Simulation summary

## Mn2GaAl (space group Pmmm, #47)
MACE-MPA-0 (machine-learned potential) results
enthalpy of formation: -0.2 eV per atom

## VW2MoS8 (space group P3m1, #156), at 0.5 GPa
PBE+D3(BJ) results
average volume per atom: 17 A^3/atom

## anti-bixbyite Mg3P2
MACE-MPA-0 (machine-learned potential) results
enthalpy of formation: -0.7 eV per atom
experiment: formation enthalpy = -466 kJ/mol (cubic)

## InGaCdO4 (space group R3m, #160)
PBE+D3(BJ) results
average volume per atom: 13 A^3/atom

## ZrTiCl8 (space group P2), +0.5% biaxial strain in the (001) plane
DFT (r2SCAN) results
remark: doubtful
hole effective mass mh* harmonically averaged over directions: 1.914 m₀

## CaMg2Sb2 (space group P-3m1, #164)
DFT (r2SCAN) results
bulk modulus: 44 GPa

## Mn2SSe (space group R-3m), +1.2% biaxial strain in the (11-20) plane
MACE-MPA-0 (machine-learned potential) results
remark: not the ground state
average volume per atom: 19 A^3/atom

## Ta2O5 (space group Pmm2)
optB88-vdW results
average volume per atom: 13 A^3/atom
experiment: Ta2O5 (Pmmm): volume = 12.73 Å³/atom (diffraction)

## MnSnO3 (space group R3c, #161)
DFT-PBE results
remark: not the ground state
average volume per atom: 12 A^3/atom
experiment: MnSnO3 (R-3): volume = 12.02 Å³/atom (diffraction)

## TiSiS2 (space group Pmm2, #25)
DFT (LDA) results
remark: doubtful: it includes the strain energy of another functional's geometry
enthalpy of formation: -0.8 eV per atom

## B6N5P (space group Cm, #8), -1% biaxial strain in the (010) plane
DFT (r2SCAN) results
average volume per atom: 7 A^3/atom

## HgS (space group P63mc, #186)
SCAN results
calculated electronic band gap: 0.0 eV
experiment: HgS (red HgS, P3121): band gap = 2.1 eV

## Li7Ag2N3 (space group R-3m, #166), +1.8% shear strain between [1-100] and [0001]
DFT-PBE results
avg. NN distance rNN: 2.058 Å
d_min(Ag–first shell): 2.097 Å
maximum distance from Ag to its first-shell neighbors: 2.102 Å

## Nb3W2Si3 (space group P63/mcm, #193)
DFT-PBEsol results
density: 9.941 g/cm^3
avg. NN distance rNN: 2.572 Å
lattice parameter a: 7.409 Å
cell length c: 5.134 Å
mean Nb-site bond distance (CN = 15): 2.986 Å

## Mn3S2Se (space group I-4m2, #119), spins alternating (100) planes
DFT-PBEsol results
magnetization M: 0.0 Bohr magnetons per atom

## ZnS (space group F-43m, #216), on the lattice of ZnSe
B3PW91 results
calculated electronic band gap: 2.9 eV
experiment: unstrained ZnS (cubic, F-43m): band gap = 3.68 eV (298 K)

## HfZr3N4 (space group Cmmm)
SevenNet-0 (machine-learned potential) results
enthalpy of formation: -1.7 eV per atom

## CdZnO2 (space group P3m1), +1% biaxial strain in the (0001) plane
DFT-PBEsol results
lowest ω_opt(Γ) (< 0 if imaginary): 66.74 cm^-1

## Sr3ZrHfTiO9 (space group Amm2, #38), at 20 GPa
DFT (LDA) results
effective mass of electrons: 0.53 m₀

## RuCoNiSi6 (space group Imm2)
PET-OMat-S (machine-learned potential) results
Voigt–Reuss–Hill shear modulus: 43.59 GPa
Hill Young's modulus EH: 120.1 GPa

## Cs2V6O13 (space group C2/m, #12)
DFT (r2SCAN) results
magnetization M: 0.0 Bohr magnetons per atom

## hcp Zn (space group P63/mmc, #194)
PBEsol+SOC results
calculated electronic band gap: 0.0 eV
experiment: band gap = 0 eV (a metal, no gap)

## PbBi (space group P4/mmm, #123), -1% biaxial strain in the (110) plane
PET-OMAD-S (machine-learned potential) results
average volume per atom: 30 A^3/atom

## KMnAlF6 (space group Imma, #74)
PBE+U results
enthalpy of formation: -3.4 eV per atom

## LaFeSe3 (space group Pm-3m, #221), on the lattice of LaFeS3
DFT-PBE results
avg. NN distance rNN: 2.484 Å
mean Se-site bond distance (CN = 2): 2.294 Å

## CdHgZnS3 (space group P3m1, #156)
DFT-PBE results
average volume per atom: 25 A^3/atom

## Ga3PAsSb (space group Imm2, #44)
DFT-PBE results
average volume per atom: 25 A^3/atom

## ZnGeO3 ilmenite
PBEsol+D3(BJ) results
enthalpy of formation: -1.8 eV per atom

## W2Mo2SeTe7 (space group Pm, #6), -2% biaxial strain in the (001) plane
PBE+D3(BJ) results
average volume per atom: 24 A^3/atom

## HfZrP2Cl2, sheet
DFT-PBE results
remark: doubtful: the result may have an error that comes from the set-up or the analysis
hole effective mass mh* harmonically averaged over directions: 8.203 m₀

## orthorhombic InS (space group Pnnm)
DFT-PBEsol results
static k value: 18

## Ga4AlSb5 (space group I-4, #82)
MACE-MPA-0 (machine-learned potential) results
bulk modulus: 50 GPa